Calculated properties

Task: estimate the DFT-LDA result for hexagonal BaTaTe3 in No. 194 (under an applied pressure of 3 GPa).
Answer: mean density of states in a window of roughly ±0.2 eV centred on EF 0.445 states/eV per atom

Task: estimate the DFT-LDA result for tetragonal SmRuSi in No. 129.
Answer: mean density of states in a window of roughly ±0.2 eV centred on EF 2.304 states/eV per atom, spin polarization near the Fermi level 86.30 % and largest local spin magnetic moment μ_spin 6.185 μ_B

Task: estimate the DFT (PBE) result for Ge2SbGaTe5 in P3m1 (-0.8% biaxial strain in the (0001) plane).
Answer: mean density of states in a window of roughly ±0.2 eV centred on EF 0.302 states/eV per atom

Q: What does DFT (PBEsol) give for KCeHf2O6 in Amm2 (at 15 GPa)?
A: The mean density of states in a window of roughly ±0.2 eV centred on EF is 0.693 states/eV per atom, the spin polarization near the Fermi level is 100 % and the largest local spin magnetic moment μ_spin is 0.958 μ_B.

Q: What does PBE+D3(BJ) give for orthorhombic AlB3N3Sb in No. 25 (remark: doubtful)?
A: The mean density of states in a window of roughly ±0.2 eV centred on EF is 0.116 states/eV per atom.

Q: What does DFT (PBE) give for Pt3NiTe4 in R3m?
A: The mean density of states in a window of roughly ±0.2 eV centred on EF is 0.493 states/eV per atom.

Q: What does RPBE give for monoclinic ordered PdGe0.25Si0.75 in No. 6 (biaxial ε∥ = -1%, (010) plane)?
A: The mean density of states in a window of roughly ±0.2 eV centred on EF is 0.241 states/eV per atom.

Q: What does LAK give for rhombohedral BiRuAl2O6 in No. 146?
A: The mean density of states in a window of roughly ±0.2 eV centred on EF is 0.403 states/eV per atom, the spin polarization near the Fermi level is -100 % and the largest local spin magnetic moment μ_spin is 0.804 μ_B.

Q: What does revPBE+D3(BJ) give for rock-salt InSb in Fm-3m?
A: The mean density of states in a window of roughly ±0.2 eV centred on EF is 0.626 states/eV per atom and the average Fermi velocity is 9.751 10⁵ m/s.

As measured, unstrained CrTe (NiAs type, P63/mmc) has an ordered moment of 2.45 μB (for Cr).
Task: estimate the DFT (PBEsol) result for NiAs-type chromium monotelluride in No. 194 (biaxial ε∥ = -2%, (0001) plane).
Answer: mean density of states in a window of roughly ±0.2 eV centred on EF 0.743 states/eV per atom, average Fermi velocity 3.594 10⁵ m/s, spin polarization near the Fermi level 33.46 %, largest local spin magnetic moment μ_spin 2.948 μ_B, strain energy 6.356 meV atom⁻¹ and direction-averaged in-plane stress σip (positive for tension) -2.265 GPa

Q: What does r2SCAN meta-GGA give for cubic LiPd2Zn in No. 225 (with the lattice vectors of LiPd2Sn)?
A: The mean density of states in a window of roughly ±0.2 eV centred on EF is 0.187 states/eV per atom and the average Fermi velocity is 10.20 10⁵ m/s.

Task: estimate the PBE+D3(BJ) result for trigonal PtSTe in No. 156 (under an applied pressure of 1.5 GPa).
Answer: mean density of states in a window of roughly ±0.2 eV centred on EF 0.258 states/eV per atom and average Fermi velocity 4.969 10⁵ m/s

Q: What does revPBE give for tetragonal WReO6 in No. 123?
A: The mean density of states in a window of roughly ±0.2 eV centred on EF is 0.168 states/eV per atom, the Voigt–Reuss–Hill shear modulus is 125.8 GPa, the Young's modulus (Voigt–Reuss–Hill average) is 321.5 GPa, the C11 is 633.6 GPa, the C12 is 45.95 GPa and the C13 is 47.17 GPa.

Q: What does DFT (PBE) give for hexagonal WCrTe4 in No. 187?
A: The mean density of states in a window of roughly ±0.2 eV centred on EF is 0.372 states/eV per atom, the spin polarization near the Fermi level is 79.38 % and the largest local spin magnetic moment μ_spin is 2.828 μ_B.

Q: What does optB88-vdW give for rhombohedral Ni2H in No. 166?
A: The mean density of states in a window of roughly ±0.2 eV centred on EF is 1.153 states/eV per atom, the average Fermi velocity is 2.103 10⁵ m/s, the spin polarization near the Fermi level is -53.37 % and the largest local spin magnetic moment μ_spin is 0.222 μ_B.

Task: estimate the DFT (PBE) result for a free-standing 2D crystal of Ta2NiSe5 (tantalum nickel selenide) (in-plane εxx = εyy = +3%).
Answer: mean density of states in a window of roughly ±0.2 eV centred on EF 0.187 states/eV per atom, strain energy 13.94 meV atom⁻¹ and mean in-plane 2D stress (positive = tensile) 2.019 N/m

Q: What does vdW-DF-C09 give for orthorhombic PdAuSn8 in No. 21 (ε = +1.6% along [010], all other strain components zero) (remark: doubtful)?
A: The mean density of states in a window of roughly ±0.2 eV centred on EF is 0.428 states/eV per atom.

Task: estimate the DFT-LDA result for tetragonal BaPd2CSe in No. 99 (+2% biaxial strain in (100), no Poisson relaxation).
Answer: mean density of states in a window of roughly ±0.2 eV centred on EF 0.363 states/eV per atom

Task: estimate the r2SCAN meta-GGA result for rock-salt LaAs in Fm-3m (remark: doubtful).
Answer: mean density of states in a window of roughly ±0.2 eV centred on EF 0.047 states/eV per atom

Task: estimate the DFT (PBEsol) result for orthorhombic RhCu3 in No. 65 (biaxial ε∥ = -1.5%, (001) plane).
Answer: mean density of states in a window of roughly ±0.2 eV centred on EF 0.700 states/eV per atom, average Fermi velocity 3.969 10⁵ m/s, strain energy 4.929 meV atom⁻¹ and direction-averaged in-plane stress σip (positive for tension) -4.034 GPa

Q: What does TPSS give for rhombohedral HfNbSi2 in No. 166?
A: The mean density of states in a window of roughly ±0.2 eV centred on EF is 0.561 states/eV per atom and the average Fermi velocity is 4.057 10⁵ m/s.

Task: estimate the DFT (PBEsol) result for rhombohedral AgCu5AlSn in No. 160.
Answer: mean density of states in a window of roughly ±0.2 eV centred on EF 0.251 states/eV per atom

Task: estimate the WC result for hexagonal MoN (molybdenum mononitride) in No. 194 (strained +1.5% in shear between [11-20] and [1-100]).
Answer: mean density of states in a window of roughly ±0.2 eV centred on EF 0.395 states/eV per atom

Q: What does LDA (VWN) give for Cr3C2N in P-62m (+1.6% biaxial strain in the (0001) plane) (remark: doubtful)?
A: The mean density of states in a window of roughly ±0.2 eV centred on EF is 0.400 states/eV per atom.

Task: estimate the revPBE+D3(BJ) result for trigonal MgTl2C2 in No. 164.
Answer: mean density of states in a window of roughly ±0.2 eV centred on EF 0.328 states/eV per atom

Q: What does GFN1-xTB (tight binding) give for rock-salt GeC in Fm-3m?
A: The mean density of states in a window of roughly ±0.2 eV centred on EF is 0.469 states/eV per atom, the average Fermi velocity is 5.409 10⁵ m/s and the total energy with respect to the R-3m structure is 1039 meV atom⁻¹.

Task: estimate the r2SCAN meta-GGA result for orthorhombic W2O3Te3 in No. 35 (under an applied pressure of 4 GPa) (remark: doubtful).
Answer: mean density of states in a window of roughly ±0.2 eV centred on EF 0.077 states/eV per atom

When SrCr2As2 (I4/mmm) is measured, the ordered moment is 1.9 μB (for Cr, give or take 0.1, at 12 K, by neutron diffraction, on a polycrystal).
Q: What does r2SCAN meta-GGA give for SrCr2As2 in I4/mmm (+3.6% uniaxial strain along [001]) (remark: doubtful: it relaxed to a cell whose proportions differ from the given one's by over 8%)?
A: The mean density of states in a window of roughly ±0.2 eV centred on EF is 0.689 states/eV per atom, the largest local spin magnetic moment μ_spin is 3.390 μ_B, the strain energy is 0.642 meV atom⁻¹ and the tension-positive uniaxial stress is 0.271 GPa.

Task: estimate the DFT (PBEsol) result for orthorhombic CrWB2 in No. 38 (with the lattice vectors of NbWB2).
Answer: mean density of states in a window of roughly ±0.2 eV centred on EF 0.745 states/eV per atom and average Fermi velocity 3.374 10⁵ m/s

Task: estimate the r2SCAN meta-GGA result for tetragonal CaPd2Ge2 in No. 139 (under an applied pressure of 8 GPa).
Answer: mean density of states in a window of roughly ±0.2 eV centred on EF 0.497 states/eV per atom

As measured, Ni (Fm-3m) has an ordered moment of 0.6 μB (for Ni, reduced to saturation at 0 K).
Q: What does DFT (PBE) give for Ni in Im-3m?
A: The mean density of states in a window of roughly ±0.2 eV centred on EF is 1.657 states/eV per atom, the average Fermi velocity is 2.663 10⁵ m/s, the spin polarization near the Fermi level is -67.10 % and the largest local spin magnetic moment μ_spin is 0.561 μ_B.

Task: estimate the DFT-LDA result for Ti3MoRuCo in P4mm (+1% biaxial strain in the (001) plane).
Answer: mean density of states in a window of roughly ±0.2 eV centred on EF 0.810 states/eV per atom and largest local spin magnetic moment μ_spin 0.000 μ_B